Al2GaN3 (P3m1), +1% uniaxial strain along [0001]
functional: DFT-PBEsol
lowest zone-centre optic mode frequency (negative when imaginary): 144.2 1/cm
one-third of the trace of the high-frequency dielectric tensor: 5.005
n_avg (long-wavelength limit, mean over directions): 2.237
birefringence n_∥ − n_⊥ relative to the optic axis: 0.009
experimental value: Al2GaN3 (alloy, P63mc): refractive index 2.211 (film, along c, prism coupling at 632.8 nm)

ZrS2, sheet, +1% biaxial strain in its plane
functional: DFT-PBEsol
VBM depth below vacuum: 6.44 eV

ZnMgSSe (R3m)
functional: DFT (LDA)
arithmetic mean of the Voigt and Reuss shear moduli: 48.16 GPa
VRH Young's modulus: 121.5 GPa
c11: 148.7 GPa
c12: 57.22 GPa
c13: 50.66 GPa

Ge2SeTe (Pmn2_1), +1.12% shear strain between [001] and [010]
functional: HSE06@PBE
theoretical band gap: 0.77 eV